First-principles data

ordered AlTe0.25Se0.25S0.5 in P3m1, under 1.5 GPa by rVV10 => orientationally averaged effective hole mass (harmonic average) 0.312 m_0
BaNiS2 in P4/nmm, under uniaxial strain of -1% in the [001] direction by PBE => volume per atom 21.8 Å3/atom; vs experiment: unstrained BaNiS2 (P4/nmm): volume 21.82 Å³/atom (diffraction)
SnS2 in Fd-3m, under uniaxial strain of -1% in the [110] direction by WC => calculated VBM–CBM gap 1.08 eV; vs experiment: unstrained SnS2 (berndtite, P-3m1): band gap 2.1 eV
Ba2TiVS6 in P-3m1 by LDA (remark: doubtful) => near-Fermi-level density of states (DOS, window half-width ≈ 0.2 eV) 0.335 states/eV per atom, largest local spin magnetic moment μ_spin 0.064 Bohr magnetons, spin polarisation near the Fermi level 26.11 %
α-Ga2O3, -1.6% biaxial strain parallel to (0001) by PBEsol => unit-cell edge length a 4.926 Å, c-axis lattice parameter 13.63 Å, density ρ 6.522 g/cm^3, average nearest-neighbor distance ⟨d_NN⟩ 1.916 Å, minimum distance from O to its nearest neighbors 1.916 Å, d_max from O to its first coordination shell 2.067 Å; vs experiment: unstrained Ga2O3 (alpha, R-3c): density 6.44 g/cm³; unstrained Ga2O3 (α (corundum), R-3c): a = 4.982, c = 13.433 Å
ordered Mg0.25Zn0.75O in Pmm2, under 20 GPa by PBE => volume per atom 11.0 Å3/atom
Ru2P in Pnma, +0.5% biaxial strain parallel to (001) by r2SCAN => near-Fermi-level density of states (DOS, window half-width ≈ 0.4 eV) 0.854 states/eV per atom
TlCr2CoO6 in C2/m by PBE+U => calculated k-mesh bandgap (can be wider than the actual bandgap, values under 0.1 eV given as 0) 1.20 eV
CuInW2O8 in P2, under uniaxial strain of -1% in the [001] direction by PBEsol (remark: doubtful) => average electron effective mass 1.93 m_0
cubic perovskite CsCdF3 in Pm-3m, under uniaxial strain of +3.6% in the [001] direction by r2SCAN => volume per atom 18.4 Å3/atom
SnSSe, 2D sheet, lattice fixed to that of PtSSe by PBE => calculated lowest direct band-gap energy E_dir 0.980 eV
NaVO2 in C2/m by LDA+U => calculated VBM–CBM gap 1.67 eV
WSe3 in P6/mmm by r2SCAN => bulk modulus 63 GPa
BaSrHf2O6 in P4/mmm by AM05 => calculated lowest direct band-gap energy E_dir 3.925 eV
SnGe2Si3N8 in Pm by HSE06@PBE => calculated VBM–CBM gap 3.76 eV
LaRhSi3 in I4mm by PW91 => heat of formation -0.82 eV atom⁻¹
ordered Hf0.125Ti0.875Si in Cm, uniaxial [010] strain of -2.4%, laterally clamped by PET-OMat-S (machine-learned potential) => strain energy per atom 7.133 meV/atom, σ (uniaxial, tension positive) -6.381 GPa
CrNbS4 in P-6m2 by optB88-vdW (remark: doubtful) => near-Fermi-level density of states (DOS, window half-width ≈ 0.2 eV) 0.502 states/eV per atom
SnGe2 in P3m1 by rSCAN (remark: doubtful: it includes the strain energy of another functional's geometry) => heat of formation 0.05 eV atom⁻¹
HfZrN2 in P-6m2, +1.6% biaxial strain in the (0001) plane, other dimensions held by LDA => near-Fermi-level density of states (DOS, window half-width ≈ 0.2 eV) 0.250 states/eV per atom, strain energy per atom 12.03 meV/atom, average in-plane stress (σ_xx + σ_yy)/2 (tensile > 0) 10.76 GPa
CrFeBi2 in P-3m1 by PBE => net magnetic moment μ 1.16 μB/atom
Bi3Sb3SeS2Te6, 2D sheet, biaxial in-plane strain ε = -0.8% by GLLB-SC => calculated lowest direct band-gap energy E_dir 1.650 eV
Ba10InAl10Pb in Pmm2 by PBEsol => near-Fermi-level density of states (DOS, window half-width ≈ 0.4 eV) 0.572 states/eV per atom
ordered Ga0.5Al0.5N in P3m1, under uniaxial strain of +1% in the [0001] direction by PBEsol => lowest zone-centre optic mode frequency (negative when imaginary) 180.4 cm^-1, average electronic part of the relative permittivity 5.156, isotropically averaged refractive index n(λ → ∞) 2.271, extraordinary minus ordinary refractive index 0.048; vs experiment: Ga0.5Al0.5N (alloy, P63mc): electronic permittivity 4.4 (film, in the basal plane, infrared ellipsometry)
Tl2CO in P3m1, lattice fixed to that of In2CO by optB86b-vdW => near-Fermi-level density of states (DOS, window half-width ≈ 0.2 eV) 0.196 states/eV per atom, avg. Fermi velocity v_F 5.181 10⁵ m/s
BaSrIrO4 in I4mm by SevenNet-l3i5 (machine-learned potential) => lowest zone-centre optic mode frequency (negative when imaginary) 58.60 cm^-1
VMo4 in Fmmm, uniaxial [100] strain of -4.5%, laterally clamped by PBE => near-Fermi-level density of states (DOS, window half-width ≈ 0.2 eV) 0.578 states/eV per atom, strain energy per atom 48.89 meV/atom, σ (uniaxial, tension positive) -23.27 GPa
TiNI, 2D sheet, uniaxial ε = +2% along the shortest lattice translation by PBEsol => in-plane transverse strain -0.478 %
CsInHf2O6 in P4/mmm, under 3 GPa by PBE => calculated lowest direct band-gap energy E_dir 0.508 eV
Cu2O in Pn-3m by MACE-MPA-0 (machine-learned potential) (remark: without LO-TO splitting) => top zone-centre optical mode 596 cm^-1; vs experiment: highest zone-centre phonon 79 meV (Γ4- (Γ15-) mode)
Ta3Nb3Sn2 in Pmm2 by PET-OMat-S (machine-learned potential) => volume per atom 18.9 Å3/atom
AgCu3O2 in R-3m by LDA => volume per atom 13.1 Å3/atom